DFT results

trigonal LaYCu$_2$S$_4$ (space group No. 164), +1.5% (11$\bar{2}$0) biaxial strain
functional: optB88-vdW
average volume per atom: 28.1 Å³ per atom

cubic zinc telluride, -1.5% biaxial strain parallel to (001), zero out-of-plane strain
functional: PET-MAD-S 1.6 (machine-learned potential)
E$_{strain}$: 4.295 meV/atom
avg. in-plane stress (+ = tension): -1.671 GPa

monoclinic CaMg$_3$H$_4$N$_4$ (space group No. 3)
functional: DFT (PBEsol)
ΔH$_f$: -0.67 eV atom⁻¹

orthorhombic RbBa$_2$TaO$_5$ (space group No. 71)
functional: DFT (r2SCAN)
remark: without LO-TO splitting
ω$_{max}$(Γ): 682 1/cm

B1 aluminum nitride, external pressure of 10 GPa
functional: r2SCANh
theoretical E$_g$ (direct): 7.915 eV
observed: AlN (F-43m): smallest direct gap 5.93 eV (film, spectroscopic ellipsometry)

RbAlO2 (space group I-42d)
functional: evGW0@PBEsol
theoretical E$_g$ (direct): 6.541 eV

monoclinic PtV$_2$S$_4$Se$_2$ (space group No. 12), with the lattice vectors of PtNb$_2$S$_4$Se$_2$
functional: r2SCAN+D3(BJ)
mean nearest-neighbour (NN) spacing: 2.391 Å
avg. NN distance at the V site (7 neighbors): 2.463 Å

delafossite AgInO2 (space group R-3m), -3% uniaxial strain along [11-20], other dimensions held
functional: hybrid DFT (HSE06)
theoretical VBM–CBM gap: 1.65 eV
observed: unstrained AgInO2 (3-layer polytype, R-3m): band gap 2.05 eV (powder, diffuse reflectance)

monoclinic zirconium germanate (ZrGeO$_4$) (space group No. 12), with the lattice vectors of TiGeO$_4$
functional: DD-r2SCANH
theoretical E$_g$ (direct): 6.971 eV

monoclinic MgNb$_2$S$_6$ (space group No. 12)
functional: MACE-MPA-0 (machine-learned potential)
remark: doubtful: it relaxed to a cell whose proportions differ from the given one's by over 8%; without LO-TO splitting
ω$_{max}$(Γ): 456 1/cm

rhombohedral Zr$_2$Ti$_3$Ir (space group No. 166)
functional: HISS
remark: without LO-TO splitting
ω$_{max}$(Γ): 348 1/cm

rhombohedral InScZnO$_4$ (space group No. 160)
functional: DFT (PBEsol)
remark: without LO-TO splitting
ω$_{max}$(Γ): 626 1/cm

monoclinic Pt$_5$Ge (space group No. 12)
functional: PET-OMat-S (machine-learned potential)
Hill shear modulus: 35.29 GPa
isotropic Young's modulus in the Voigt–Reuss–Hill (VRH) scheme: 100.3 GPa
Poisson's ratio ν$_H$ in the Hill approximation: 0.421
speed of sound (longitudinal, polycrystalline): 3.737 km/s
transverse wave speed c$_T$ in a polycrystalline solid: 1.380 km/s
Debye temperature Θ$_D$ from the average sound velocity: 186.5 K

trigonal Re$_3$S$_3$Se$_2$Te (space group No. 156)
functional: HSE06+D3(BJ)
density of states within about 0.2 eV of the Fermi energy: 0.435 states/eV per atom
spin polarization P close to the Fermi level: 82.95 %
largest atomic spin magnetic moment: 0.889 Bohr magnetons

trigonal Al$_2$MoVN$_4$ (space group No. 156)
functional: LAK
density of states within about 0.2 eV of the Fermi energy: 0.281 states/eV per atom

tetragonal zinc tin arsenide (ZnSnAs$_2$) (space group No. 115)
functional: hybrid DFT (HSE06)
theoretical VBM–CBM gap: 0.44 eV
observed: ZnSnAs2 (chalcopyrite, I-42d): band gap 0.73 eV (at Γ)

tetragonal KSr$_3$Zn$_2$ (space group No. 99)
functional: DFT (PBEsol)
room-temperature resistivity: 48.1 uOhm cm

monoclinic RbFeSe$_2$ (space group No. 15), +1.6% (010) biaxial strain
functional: DFT (PBEsol)
net magnetization: 0.00 μ_B/atom

VS (space group Pnma), +0.75% shear strain between [001] and [100]
functional: DFT (PBEsol)
lowest zone-center optical phonon frequency (negative if imaginary): 131.3 1/cm

trigonal RbCdTlCl$_6$ (space group No. 149)
functional: rev-vdW-DF2
remark: doubtful
m$_h$* (harmonic average over directions): 5.803 m0

orthorhombic Ca$_2$Pd$_4$SiGeAs$_2$ (space group No. 38)
functional: DFT (PBEsol)
theoretical VBM–CBM gap: 0.00 eV

rhombohedral RbYS$_2$ (space group No. 166)
functional: DFT (PBEsol)
average volume per atom: 26.4 Å³ per atom
observed: volume 26.95 Å³/atom (302 K, diffraction)

monoclinic Rb$_2$InScS$_4$ (space group No. 10)
functional: mBEEF
ΔH$_f$: -1.46 eV atom⁻¹

monoclinic MgPb$_4$S$_4$Se (space group No. 12)
functional: hybrid DFT (HSE06)
average volume per atom: 25.6 Å³ per atom

Ga2AlNP2 (space group Imm2)
functional: N12
electron band mass: 0.15 m0

orthorhombic K$_2$PtP$_2$ (space group No. 63)
functional: SCAN+rVV10
theoretical E$_g$ (direct): 0.614 eV

triclinic In$_2$AlGaSe$_6$ (space group No. 1)
functional: DFT (PBEsol)
remark: doubtful
total (electronic + ionic) dielectric constant: 12.2

tetragonal Mg$_4$Cu$_3$In (space group No. 123)
functional: vdW-DF-C09
density of states within about 0.2 eV of the Fermi energy: 0.270 states/eV per atom

rhombohedral RaAl$_2$Br$_6$ (space group No. 146)
functional: rev-vdW-DF2
remark: doubtful
m$_h$* (harmonic average over directions): 2.099 m0

rhombohedral BaRhZn$_2$ (space group No. 166)
functional: DFT (PBEsol)
bulk modulus: 61 GPa

monoclinic lead tetrachloride (PbCl$_4$) (space group No. 15)
functional: LDA (VWN)
theoretical E$_g$ (direct): 1.619 eV

Ru5Ge (space group P-3m1)
functional: DFT (r2SCAN)
ΔH$_f$: 0.25 eV atom⁻¹